DFT results

| Formula | Space group | Case | Method | Remark | Volume [A^3/atom] | expt. |
|---|---|---|---|---|---|---|
| SrAg2SnS3Se | P1 | - | optPBE-vdW | - | 26 | - |
| ordered Zn<sub>0.5</sub>Cd<sub>0.5</sub>S<sub>0.25</sub>Se<sub>0.25</sub>Te<sub>0.5</sub> | Amm2, #38 | - | MACE-MPA-0+D3(BJ) (machine-learned potential) | - | 28 | - |
| Ni<sub>3</sub>Bi | I4/mmm, #139 | - | hybrid DFT (HSE06) | doubtful: it relaxed to a cell whose proportions differ from the given one's by over 8% | 13 | - |
| MgGaF<sub>5</sub> | C2/c, #15 | -1.2% biaxial strain parallel to (100) | hybrid DFT (HSE06) | - | 12 | - |
| Zr<sub>6</sub>B<sub>3</sub>N<sub>2</sub> | C2/m, #12 | - | DFT (PBEsol) | - | 14 | - |
| TcAgF<sub>6</sub> | R-3, #148 | - | DFT (PBEsol) | - | 15 | - |
| ordered Cd<sub>0.5</sub>Hg<sub>0.5</sub>Te<sub>0.75</sub>S<sub>0.25</sub> | P1, #1 | -2% axial strain in the [001] direction | PET-OMAD-S (machine-learned potential) | - | 32 | - |
| Zn<sub>2</sub>OCl<sub>2</sub> | Fddd, #70 | +1.5% axial strain in the [001] direction | DFT (PBEsol) | - | 17 | - |
| beryllium diphosphide | P2<sub>1</sub>/c, #14 | - | DFT (r2SCAN) | - | 16 | - |
| WCo<sub>3</sub> | P-6m2, #187 | - | DFT (PBEsol) | - | 12 | WCo3 (P63/mmc): volume = 11.69 Å³/atom (diffraction) |
| Pd5P | C2/m | - | DFT (r2SCAN) | - | 15 | - |
| In6WO12 | R-3 | - | DFT (PBEsol) | - | 12 | volume = 12.19 Å³/atom (diffraction) |
| Zn9Mn3Y | C2/m, no. 12 | - | DFT (PBEsol) | not the ground state | 15 | - |
| InVO4 | Cmcm | - | DFT (r2SCAN) | - | 14 | volume = 13.53 Å³/atom (diffraction) |
| BaVMnP<sub>2</sub> | I-4m2, #119 | -2.25% biaxial strain parallel to (001) | SevenNet-l3i5 (machine-learned potential) | - | 19 | - |
| ScGe<sub>2</sub>BiS<sub>5</sub> | R3m, #160 | - | rev-vdW-DF2 | - | 23 | - |
| ordered LaTe<sub>0.5</sub>S<sub>0.5</sub> | R-3m, #166 | - | DFT (r2SCAN) | - | 30 | - |
| Al<sub>2</sub>Ti<sub>2</sub>O<sub>7</sub> | C2/c, #15 | - | PET-OMAD-S (machine-learned potential) | - | 12 | - |
| CoCu<sub>3</sub>Al<sub>6</sub> | P3m1, #156 | -1.5% axial strain in the [1-100] direction | DFT (PBEsol) | - | 14 | - |
| Ga2AlAs3 | Cm | - | DFT (r2SCAN) | - | 23 | - |
| BeCd<sub>3</sub>S<sub>4</sub> | P-43m, #215 | - | vdW-DF2 | - | 24 | - |
| AgGa<sub>5</sub> | I4/mcm, #140 | - | DFT (r2SCAN) | - | 18 | - |
| Ca<sub>2</sub>ZnSi | Fm-3m, #225 | - | DFT (r2SCAN) | - | 24 | - |
| ordered Hf<sub>0.5</sub>Zr<sub>0.5</sub>Ni<sub>4</sub>As<sub>2</sub> | Cmmm, #65 | -2% biaxial strain parallel to (100) | DFT (r2SCAN) | - | 13 | - |